PdS6Ta2 (C2/m), nanosheet, 1L by DFT (LDA) => D(E) averaged from about 0.2 eV below to about 0.2 eV above EF 0.142 states/eV per atom
O4TiW (Imm2) by r2SCAN+SOC => D(E) averaged from about 0.4 eV below to about 0.4 eV above EF 0.275 states/eV per atom
ReMoO6 (P4/nmm), V substituting for Re, 1 in 4 by DFT-PBE => cell parameter a 5.251 Å, c-axis length 8.362 Å, average of the 6 shortest interatomic distances from the doping site 1.975 Å, lattice volume change on a per-atom basis 4.898 %
europium(II) telluride (EuTe) (Fm-3m) by DFT-PBEsol => atomic volume 32 A^3/atom [experiment: volume 35.68 Å³/atom (diffraction)]
NaNCO (R3m) by SevenNet-0 (machine-learned potential) => atomic volume 15 A^3/atom [experiment: volume 13.93 Å³/atom (diffraction)]
(100)-oriented O6SnSr2Ti surface (I4/m), 5.6 Å thick film by DFT-PBEsol => calculated direct gap Eg,dir 3.062 eV
(111)-oriented AuCu3-type lanthanum tristannide surface, 8.3 Å thick film by DFT-PBEsol (remark: doubtful: it includes the strain energy of another functional's geometry) => γ_surf 0.6 J m⁻²
S3TaTeW (P3m1), neutral Te(W), pure-element reservoirs, 24-atom supercell by PET-OMat-S (machine-learned potential) (remark: doubtful: it includes the strain energy of another functional's geometry) => energy of formation 4.3 eV